formula	space group	case	functional	remark	result	experimental value
Al2SeS	P-6m2	-3.6% biaxial strain in the (0001) plane, other dimensions held	PBE+D3(BJ)	-	minimum optical phonon frequency ω$_{min}$ at the Γ point (imaginary modes negative) 30.38 cm⁻¹; average electronic part of the relative permittivity 6.996	-
trigonal Si$_2$CGe	P3m1	biaxial ε$_∥$ = +1.5%, (0001) plane	PET-OMAD-S (machine-learned potential)	-	mean atomic volume 15.2 Å3/atom	-
SrPbGe2O6	P4/mmm	+0.75% uniaxial strain along [001]	PBEsol	-	strain averaged over the two transverse directions -0.211 %	-
tetragonal Zr$_2$Ga$_3$Al$_3$	I$\bar{4}$m2	biaxial ε$_∥$ = +0.8%, (001) plane	PBEsol	-	lattice parameter along the a axis 4.001 angstrom; c lattice constant 17.01 angstrom; ρ$_{calc}$ 5.764 g/cm3; avg. NN distance r$_{NN}$ 2.825 angstrom; d$_{min}$(Al–first shell) 2.829 angstrom; maximum first-shell bond length around aluminum 3.020 angstrom	-
trigonal CrTiNbN$_3$	P3m1	biaxial ε$_∥$ = -2%, (0001) plane	PBEsol	-	mean atomic volume 9.2 Å3/atom	-
rhombohedral AlGaN$_2$	R$\bar{3}$m	using the ScGaN$_2$ cell parameters	PBE	-	avg. NN distance r$_{NN}$ 2.184 angstrom; mean bond length between the Al site and its 6 nearest neighbours 2.166 angstrom	-
tetragonal barium peroxide	I4/mmm	using the SrO$_2$ cell parameters	MACE-MPA-0 (machine-learned potential)	-	B$_0$ 156 GPa	unstrained BaO2 (I4/mmm): bulk modulus = 105 GPa
CsCoCl3	P63/mmc	-	PBE	-	ρ$_{calc}$ 3.522 g/cm3; avg. NN distance r$_{NN}$ 2.690 angstrom; lattice parameter along the a axis 7.393 angstrom; c lattice constant 5.940 angstrom; mean bond length between the Co site and its 6 nearest neighbours 2.437 angstrom	a = 7.202, c = 6.032 Å (diffraction)
NaLaHf2O6	I-42m	-	mBJ	-	hole effective mass m$_h$* harmonically averaged over directions 1.566 m_0	-
WMoTe$_2$S$_2$	-	ultrathin sheet	PBE+SOC	-	near-Fermi-level density of states (DOS, window half-width ≈ 0.2 eV) 0.336 states/eV per atom	-
Ba2FeTaO6	P4/mmm	-	PBEsol	-	total magnetic moment per atom 0.40 Bohr magnetons per atom	-
vacancy-ordered double perovskite cesium hexaiodoplatinate	-	biaxial ε$_∥$ = +1.6%, (111) plane	r²SCAN+rVV10	doubtful	hole effective mass m$_h$* harmonically averaged over directions 0.888 m_0	-
monoclinic InCuO	P2/c	-	PBEsol	-	d$_{min}$(Cu–first shell) 1.805 angstrom; maximum first-shell bond length around copper 1.805 angstrom	-
tetragonal LiCu$_3$	I4/mmm	biaxial ε$_∥$ = -0.5%, (110) plane	PBE	-	lattice parameter along the a axis 3.647 angstrom; c lattice constant 7.309 angstrom; ρ$_{calc}$ 6.749 g/cm3; avg. NN distance r$_{NN}$ 2.567 angstrom; d$_{min}$(Cu–first shell) 2.567 angstrom; maximum first-shell bond length around copper 2.590 angstrom	-
nitratine (sodium nitrate)	R$\bar{3}$c	-	LDA	-	CBM effective mass 2.43 m_0	-
monoclinic AsP$_2$	P2$_1$/m	-	PET-OMat-S (machine-learned potential)	doubtful: it includes the strain energy of another functional's geometry	E$_{form}$ 0.22 eV atom⁻¹	-
Sr2PbTi3O9	P4/mmm	+0.5% biaxial strain in the (001) plane	r2SCAN	-	calculated lowest direct band-gap energy E$_{dir}$ 2.552 eV	-
rutile SnO2	P42/mnm	-	HSE06@PBE	-	calculated lowest direct band-gap energy E$_{dir}$ 3.008 eV	band gap = 3.6 eV (bulk)
tetragonal HfSiC$_2$	P$\bar{4}$m2	-	PBE	-	E$_{form}$ -0.05 eV atom⁻¹	-
tetragonal Mg$_2$ZrTiO$_6$	P4/mmm	-	PBEsol	-	minimum optical phonon frequency ω$_{min}$ at the Γ point (imaginary modes negative) -302.7 cm⁻¹	-
rhombohedral InGaS$_2$	R3m	-	PET-MAD-S 1.6+D3(BJ) (machine-learned potential)	without LO-TO splitting	maximum zone-center phonon frequency (no LO-TO splitting) 330 cm⁻¹	-
rhombohedral PtAl	R$\bar{3}$m	-	TPSS	-	mean atomic volume 14.9 Å3/atom	-
B1 cesium chloride	-	-	PBEsol	-	CBM effective mass 0.40 m_0	-
B1 silicon carbide	-	-	PBE	-	ρ$_{calc}$ 3.989 g/cm3; avg. NN distance r$_{NN}$ 2.028 angstrom; lattice parameter along the a axis 4.057 angstrom; shortest Si nearest-neighbor distance 2.028 angstrom	SiC (phase not stated): density = 3.17 g/cm³ (298 K, synthetic)
tetragonal Ge$_2$Sn	I4/mmm	-	rev-vdW-DF2	doubtful	mean magnitude of the group velocity on the Fermi surface 11.51 10⁵ m/s	-
orthorhombic NbTaV$_2$Si$_4$	Pmmm	at 4 gigapascals	PBEsol	-	near-Fermi-level density of states (DOS, window half-width ≈ 0.2 eV) 0.586 states/eV per atom	-
GeBiSbTe4	-	sheet, +1% uniaxial strain in its plane, at right angles to a shortest lattice vector	LDA	-	ionization energy 5.23 eV	-
hexagonal CuZnO$_2$	P$\bar{6}$m2	-	PBE	-	E$_{form}$ -0.89 eV atom⁻¹	-
GST124	-	ultrathin sheet, uniaxial strain of +1% in the sheet plane, transverse to the shortest primitive vector, no Poisson relaxation	r2SCAN	-	avg. NN distance r$_{NN}$ 2.972 angstrom; vertical distance between the top and bottom atoms 11.09 angstrom; d$_{min}$(Te–first shell) 2.818 angstrom; maximum first-shell bond length around tellurium 3.333 angstrom	-
tetragonal MnPdPt$_2$	P4mm	using the MnPdCo$_2$ cell parameters	r2SCAN	-	total magnetic moment per atom 1.01 Bohr magnetons per atom	-
trigonal Mo$_2$W$_2$Se$_7$Te	P3m1	-	PBE+D3(BJ)	-	hole effective mass m$_h$* harmonically averaged over directions 1.234 m_0	-
tetragonal CoCu	I4$_1$/amd	-	vdW-DF-cx	-	near-Fermi-level density of states (DOS, window half-width ≈ 0.2 eV) 0.993 states/eV per atom; mean magnitude of the group velocity on the Fermi surface 2.848 10⁵ m/s; DOS spin polarization near E$_F$ -66.81 %; maximum site-projected spin moment 1.592 μB	-